1. δ′-NbN (space group P63/mmc): DFT (r2SCAN) atomic volume 11 Å³ per atom; vs observed: volume 10.55 Å³/atom (diffraction)
2. Rb2AuGaCl6 (space group Fm-3m): PET-MAD-S 1.6 (machine-learned potential) atomic volume 26 Å³ per atom
3. NbW3S3Se5 (space group Pm), +1.2% biaxial strain in the (001) plane: PBE+D3(BJ) atomic volume 20 Å³ per atom
4. CdHg3Te4 (space group P-4m2): DFT-PBEsol atomic volume 35 Å³ per atom
5. Li2MnF5 (space group C2/c), +2% uniaxial strain along [010]: CHGNet 0.3.0 (machine-learned potential) (remark: not the ground state) atomic volume 11 Å³ per atom; vs observed: unstrained Li2MnF5 (C2/c): volume 10.62 Å³/atom (diffraction)
6. HfVMo2 (space group P2/m): SevenNet-l3i5 (machine-learned potential) atomic volume 17 Å³ per atom
7. AuInSn (space group F-43m): DFT-PBEsol atomic volume 24 Å³ per atom
8. CsAgF3 (space group I4/mcm), -2.4% biaxial strain in the (100) plane: DFT-PBE atomic volume 19 Å³ per atom; vs observed: unstrained CsAgF3 (I4/mcm): volume 17.94 Å³/atom (diffraction)
9. K2ZnMn2O6 (space group C2221): PBE+U atomic volume 17 Å³ per atom
10. Cd3S2Se (space group P31m): Stillinger-Weber (force field) atomic volume 26 Å³ per atom
11. Ag (space group Fm-3m): EAM (force field) atomic volume 17 Å³ per atom; vs observed: volume 16.87 Å³/atom (diffraction)
12. CaMg2 (space group P63/mmc): DFT-PBE atomic volume 28 Å³ per atom; vs observed: volume 28.62 Å³/atom (diffraction)
13. ordered GaP0.5As0.25Sb0.25 (space group Cm): PET-OMat-S (machine-learned potential) atomic volume 24 Å³ per atom
14. ordered AlSe0.5S0.5 (space group P-6m2): PBE+D4 atomic volume 23 Å³ per atom
15. In2GaAl3N6 (space group Cm): MACE-MPA-0+D3(BJ) (machine-learned potential) atomic volume 12 Å³ per atom
16. Re2AgAl (space group P4/mmm): DFT-PBEsol atomic volume 15 Å³ per atom
17. LiNbO3-type MgSiO3, -1.5% axial strain in the [0001] direction: MACE-MPA-0 (machine-learned potential) atomic volume 9 Å³ per atom; vs observed: unstrained MgSiO3 (Pbca): volume 10.39 Å³/atom (diffraction)
18. Hf2ZrNbO8 (space group P-4m2), at 1.5 GPa: PET-OMat-S (machine-learned potential) atomic volume 11 Å³ per atom
19. TiSi3O8 (space group P3m1), ordering with P3m1 symmetry, 50% of pairs unlike: DFT-PBEsol atomic volume 19 Å³ per atom
20. ordered Hf0.5Ti0.5O2 (space group Pnc2), biaxially strained by +2.4% in the (001) plane: DFT-PBE atomic volume 12 Å³ per atom
21. HfCrCSi (space group R3m), at a pressure of 6 GPa: DFT (r2SCAN) atomic volume 13 Å³ per atom
22. CdMnTe2 (space group Cm): DFT-PBEsol atomic volume 32 Å³ per atom
23. antifluorite Mg2Sn (space group Fm-3m): DFT-PBE atomic volume 26 Å³ per atom; vs observed: volume 25.73 Å³/atom (diffraction)
24. zincblende BP: PET-MAD-S 1.6 (machine-learned potential) atomic volume 12 Å³ per atom; vs observed: volume 11.68 Å³/atom (diffraction)
25. LiOsCa2O6 (space group Fm-3m): DFT-PBEsol atomic volume 11 Å³ per atom
26. VNbC2 (space group R-3m): PET-OMat-S (machine-learned potential) atomic volume 10 Å³ per atom
27. ordered Ba0.5Sr0.5TiO3 (space group Fm-3m): SevenNet-l3i5 (machine-learned potential) atomic volume 13 Å³ per atom
28. B4NPSb2 (space group R3m): DFT-PBEsol atomic volume 13 Å³ per atom
29. ordered W0.5Mo0.5 (space group Cmmm): PET-OMat-S (machine-learned potential) atomic volume 16 Å³ per atom
30. ScNbO4 (space group I-4m2): SevenNet-l3i5 (machine-learned potential) atomic volume 14 Å³ per atom
31. Na4H3F (space group Pm-3m), -1% axial strain in the [110] direction: PET-OMat-S (machine-learned potential) atomic volume 14 Å³ per atom
32. TiCoNiSi6 (space group P3m1): DFT-PBE atomic volume 14 Å³ per atom